{"compound": "Al4CO4", "space_group": "Cmc21", "system": "+1% biaxial strain in the (001) plane", "method": "HSE06", "V/N [A^3/atom]": 12.5, "expt.": "unstrained Al4CO4 (Cmc21): volume 12.46 Å³/atom (diffraction)"}
{"compound": "Ca4Mg2As2BiSb", "space_group": "Cm", "system": "+1% [001] uniaxial strain", "method": "r2SCAN", "V/N [A^3/atom]": 28.6}
{"compound": "CaAg2", "space_group": "Imma", "system": "-1% isotropic strain within the (001) plane", "method": "PBEsol", "V/N [A^3/atom]": 22.1, "expt.": "unstrained CaAg2 (Imma): volume 23.05 Å³/atom (diffraction)"}
{"compound": "WInO4", "space_group": "P-3m1", "system": "-1% biaxial strain in the (10-10) plane", "method": "HSE06", "V/N [A^3/atom]": 18.7}
{"compound": "RuAg4Cu5", "space_group": "P3m1", "method": "PET-OMat-S (machine-learned potential)", "V/N [A^3/atom]": 14.5}
{"compound": "Y2ZnSi", "space_group": "P4/mmm", "method": "HSE06", "V/N [A^3/atom]": 21.9}
{"compound": "SrNiSn2Ge", "space_group": "I4mm", "method": "PBEsol", "V/N [A^3/atom]": 22.1}
{"compound": "A15 Cr3Ir", "method": "PET-OMat-S (machine-learned potential)", "V/N [A^3/atom]": 12.6, "expt.": "volume 12.71 Å³/atom (diffraction)"}
{"compound": "Ti5Cr3", "space_group": "P4/mmm", "method": "r2SCAN", "V/N [A^3/atom]": 14.8}
{"compound": "C6H12S2", "space_group": "P-1", "method": "HSE06+D3", "V/N [A^3/atom]": 10.2}
{"compound": "Hf3Pt4Ge4", "space_group": "Immm", "method": "r2SCAN", "V/N [A^3/atom]": 16.9}
{"compound": "GaBiTe2", "space_group": "R-3m", "method": "PBEsol", "V/N [A^3/atom]": 29.4}
{"compound": "MoReS4", "space_group": "P21/m", "system": "at 8 GPa", "method": "rev-vdW-DF2", "V/N [A^3/atom]": 16.2}
{"compound": "PbMgSSe", "space_group": "R3m", "method": "PET-OMAD-S (machine-learned potential)", "V/N [A^3/atom]": 22.8}
{"compound": "IrPt2PdSi4", "space_group": "Pm", "system": "-1.6% uniaxial strain along [001]", "method": "PET-OMAD-S (machine-learned potential)", "V/N [A^3/atom]": 14.5}
{"compound": "FrCrF6", "space_group": "R-3m", "system": "spins alternating (0001) planes", "method": "r2SCAN", "V/N [A^3/atom]": 18.1}
{"compound": "TaAsP", "space_group": "P2/c", "method": "r²SCAN-L", "V/N [A^3/atom]": 17.2}
{"compound": "alpha-Fe2O3", "space_group": "R-3c", "system": "at 2.5 GPa", "method": "rigid-ion Morse (force field)", "V/N [A^3/atom]": 9.4, "expt.": "Fe2O3 (R-3c) at ambient pressure: volume 10.09 Å³/atom (diffraction)"}
{"compound": "CdMg7S6Se2", "space_group": "P3m1", "method": "r2SCAN", "V/N [A^3/atom]": 23.8}
{"compound": "C13H10N4O5", "space_group": "C2", "method": "r²SCAN+D3(BJ)", "V/N [A^3/atom]": 9.5, "expt.": "volume 9.89 Å³/atom (120 K, diffraction)"}
{"compound": "Pd6NiAg", "space_group": "P4/mmm", "system": "+0.5% [001] uniaxial strain", "method": "PBEsol", "V/N [A^3/atom]": 14.3}
{"compound": "Ti2V6C4AsP3", "space_group": "Cm", "method": "SevenNet-0 (machine-learned potential)", "V/N [A^3/atom]": 11.8}
{"compound": "Mg3WO6", "space_group": "R3", "method": "MS2", "V/N [A^3/atom]": 10.5}
{"compound": "CoNiAl2", "space_group": "Pmma", "method": "PBEsol", "V/N [A^3/atom]": 11.5}